DFT (PBEsol) run on β-Ga2O3 in #12, +3% uniaxial strain along [100] finished: lattice constant a = 12.65 Å, lattice constant b = 3.024 Å, lattice constant c = 5.759 Å, density = 5.816 g/cm³, mean distance to the nearest neighbour = 1.869 Å, shortest distance from Ga to its first shell of neighbours = 1.841 Å; vs lab value: Ga2O3 (C2/m): a = 4.982, c = 13.433 Å (298 K, on the paper's own axes); unstrained Ga2O3 (beta, C2/m): density 5.88 g/cm³
DFT (PBE) run on Ti2Sn3O10 in #65 finished: lattice constant a = 6.723 Å, lattice constant b = 6.733 Å, lattice constant c = 15.66 Å, density = 5.735 g/cm³, mean distance to the nearest neighbour = 2.003 Å, shortest distance from Sn to its first shell of neighbours = 2.059 Å
r2SCAN meta-GGA run on Ga5AlSb6 in #156, at 1.5 GPa finished: lattice constant a = 4.309 Å, lattice constant c = 21.06 Å, density = 5.425 g/cm³, mean distance to the nearest neighbour = 2.632 Å, shortest distance from Sb to its first shell of neighbours = 2.629 Å, longest distance from Sb to its first shell of neighbours = 2.653 Å
DFT-LDA run on Zn6WO8 in #225 finished: lattice constant a = 8.553 Å, density = 7.473 g/cm³, mean distance to the nearest neighbour = 2.065 Å, shortest distance from Zn to its first shell of neighbours = 2.138 Å, longest distance from Zn to its first shell of neighbours = 2.144 Å
rev-vdW-DF2 run on PbSiCSn in #25, +2% uniaxial strain along [010] finished: lattice constant a = 3.131 Å, lattice constant b = 3.480 Å, lattice constant c = 8.435 Å, density = 6.612 g/cm³, mean distance to the nearest neighbour = 2.220 Å, shortest distance from Si to its first shell of neighbours = 1.837 Å
DFT (PBE) run on Zn2As3I in #15, -1.5% uniaxial strain along [010] finished: lattice constant a = 8.124 Å, lattice constant b = 9.230 Å, lattice constant c = 7.838 Å, density = 5.535 g/cm³, mean distance to the nearest neighbour = 2.531 Å, shortest distance from As to its first shell of neighbours = 2.452 Å
DFT (PBE) run on MoReS4, 2D slab finished: lattice constant a = 3.143 Å, lattice constant b = 5.562 Å, mean distance to the nearest neighbour = 2.397 Å, height between the outermost atoms = 3.267 Å
PBE+U run on LiSbMn2O6 in #99 finished: lattice constant a = 5.285 Å, lattice constant c = 4.183 Å
DFT (PBE) run on NaLaHf2O6 in #65 finished: lattice constant a = 8.081 Å, lattice constant b = 8.170 Å, lattice constant c = 4.144 Å, density = 7.464 g/cm³, mean distance to the nearest neighbour = 2.183 Å
DFT (PBEsol) run on SrSnZr2O6 in #123 finished: lattice constant a = 4.131 Å, lattice constant c = 8.268 Å, density = 5.706 g/cm³, mean distance to the nearest neighbour = 2.234 Å
DFT (PBEsol) run on Ti7NbN8 in #12 finished: lattice constant a = 19.63 Å, lattice constant b = 2.985 Å, lattice constant c = 5.179 Å, density = 5.931 g/cm³, mean distance to the nearest neighbour = 2.100 Å, β of the conventional cell = 94.97 °
DFT (PBEsol) run on InBNP in #156 finished: lattice constant a = 3.340 Å, lattice constant c = 5.677 Å, density = 5.167 g/cm³, mean distance to the nearest neighbour = 1.815 Å, shortest distance from N to its first shell of neighbours = 1.534 Å, longest distance from N to its first shell of neighbours = 1.534 Å
r2SCAN meta-GGA run on Hf2ZrTiO8 in #160 finished: lattice constant a = 3.555 Å, lattice constant c = 34.36 Å, density = 8.267 g/cm³, mean distance to the nearest neighbour = 2.131 Å, shortest distance from O to its first shell of neighbours = 2.019 Å, longest distance from O to its first shell of neighbours = 2.494 Å
DFT (PBEsol) run on KNaNiF4 in #107, -1% uniaxial strain along [110] finished: lattice constant a = 3.952 Å, lattice constant c = 12.36 Å, density = 3.385 g/cm³, mean distance to the nearest neighbour = 2.106 Å, shortest distance from Na to its first shell of neighbours = 2.397 Å, longest distance from Na to its first shell of neighbours = 2.823 Å
DFT (PBEsol) run on NiCu9 in P-6m2, +2% uniaxial strain along [11-20] finished: lattice constant a = 2.501 Å, lattice constant c = 20.62 Å, density = 9.247 g/cm³, mean distance to the nearest neighbour = 2.496 Å, shortest distance from Ni to its first shell of neighbours = 2.484 Å, longest distance from Ni to its first shell of neighbours = 2.554 Å
r2SCAN meta-GGA run on HfRhGe in #189, +1% biaxial strain in the (0001) plane finished: lattice constant a = 6.635 Å, lattice constant c = 3.865 Å, density = 11.97 g/cm³, mean distance to the nearest neighbour = 2.615 Å, shortest distance from Hf to its first shell of neighbours = 2.767 Å, longest distance from Hf to its first shell of neighbours = 3.431 Å; vs lab value: unstrained HfRhGe (P-62m): a = 6.591, c = 3.882 Å (X-ray powder diffraction)
DFT (PBE) run on Au7Cu3 in #5 finished: lattice constant a = 9.893 Å, lattice constant b = 4.995 Å, lattice constant c = 7.240 Å, density = 15.64 g/cm³, mean distance to the nearest neighbour = 2.732 Å, β of the conventional cell = 111.3 °
r2SCAN meta-GGA run on Mg4GeSiO8 in #156 finished: lattice constant a = 5.955 Å, lattice constant c = 4.856 Å, density = 3.629 g/cm³, mean distance to the nearest neighbour = 1.802 Å
DFT (PBEsol) run on Be2TaScSi2 in #164, at 4 GPa finished: lattice constant a = 3.640 Å, lattice constant c = 6.841 Å, density = 6.350 g/cm³, mean distance to the nearest neighbour = 2.294 Å, mean distance from the Ta site to its 12 nearest neighbours = 2.665 Å
DFT (PBE) run on Cd4SSeTe2 in R3m, +4.5% biaxial strain in the (0001) plane finished: lattice constant a = 4.689 Å, lattice constant c = 42.51 Å, density = 5.022 g/cm³, mean distance to the nearest neighbour = 2.731 Å, shortest distance from Te to its first shell of neighbours = 2.857 Å, longest distance from Te to its first shell of neighbours = 2.870 Å
DFT (PBEsol) run on ZrSiC2 in #160 finished: lattice constant a = 3.291 Å, lattice constant c = 67.27 Å, density = 4.527 g/cm³, mean distance to the nearest neighbour = 1.979 Å, shortest distance from Zr to its first shell of neighbours = 2.096 Å, longest distance from Zr to its first shell of neighbours = 2.243 Å
DFT (PBE) run on Lu5Co2In4 in Pbam finished: lattice constant a = 7.813 Å, lattice constant b = 17.72 Å, lattice constant c = 3.514 Å
DFT (PBE) run on Zn2GeSiN4 in Pc, -1% uniaxial strain along [001] finished: lattice constant a = 5.152 Å, lattice constant b = 5.408 Å, lattice constant c = 8.130 Å, density = 5.384 g/cm³, mean distance to the nearest neighbour = 1.843 Å, shortest distance from N to its first shell of neighbours = 1.751 Å
DFT (PBEsol) run on Cu3Se2Te in #156, +1% biaxial strain in the (0001) plane finished: lattice constant a = 4.009 Å, lattice constant c = 17.78 Å, density = 6.390 g/cm³, mean distance to the nearest neighbour = 2.434 Å, shortest distance from Cu to its first shell of neighbours = 2.371 Å, longest distance from Cu to its first shell of neighbours = 2.716 Å
DFT (PBE) run on LaScTa2S8 in #8 finished: lattice constant a = 18.16 Å, lattice constant b = 4.835 Å, lattice constant c = 6.751 Å, density = 4.515 g/cm³, mean distance to the nearest neighbour = 2.416 Å, β of the conventional cell = 95.42 °
DFT (PBE) run on Mn10Ga3As3 in #189 finished: lattice constant a = 7.153 Å, lattice constant c = 4.985 Å
DFT (PBEsol) run on Li2SnWS6 in #146 finished: lattice constant a = 6.253 Å, lattice constant c = 18.70 Å, density = 4.004 g/cm³, mean distance to the nearest neighbour = 2.380 Å
r2SCAN meta-GGA run on SnTe in #194 finished: lattice constant a = 5.399 Å, lattice constant c = 6.420 Å, density = 5.047 g/cm³, mean distance to the nearest neighbour = 3.117 Å; vs lab value: SnTe (Fm-3m): density 6.5 g/cm³
DFT-LDA run on CdHgTe2 in #115 finished: lattice constant a = 4.535 Å, lattice constant c = 6.398 Å, density = 7.171 g/cm³, mean distance to the nearest neighbour = 2.771 Å
DFT (PBE) run on HfZrN2 in #187, +0.8% biaxial strain in the (0001) plane finished: lattice constant a = 3.197 Å, lattice constant c = 5.451 Å, density = 10.25 g/cm³, mean distance to the nearest neighbour = 2.288 Å, shortest distance from Hf to its first shell of neighbours = 2.281 Å, longest distance from Hf to its first shell of neighbours = 2.281 Å
PBE+D3(BJ) run on WMo3SeTe7 in #6, +1% uniaxial strain along [100] finished: lattice constant a = 6.300 Å, lattice constant b = 3.437 Å, lattice constant c = 13.26 Å, density = 8.359 g/cm³, mean distance to the nearest neighbour = 2.708 Å, shortest distance from Se to its first shell of neighbours = 2.631 Å
PBE+D3(BJ) run on Sb2S3 in #166, -0.75% biaxial strain in the (0001) plane finished: lattice constant a = 3.850 Å, lattice constant c = 27.37 Å, density = 4.816 g/cm³, mean distance to the nearest neighbour = 2.699 Å, shortest distance from Sb to its first shell of neighbours = 2.657 Å, longest distance from Sb to its first shell of neighbours = 2.863 Å; vs lab value: unstrained Sb2S3 (stibnite, Pnma): density 4.63 g/cm³ (calculated from X-ray cell)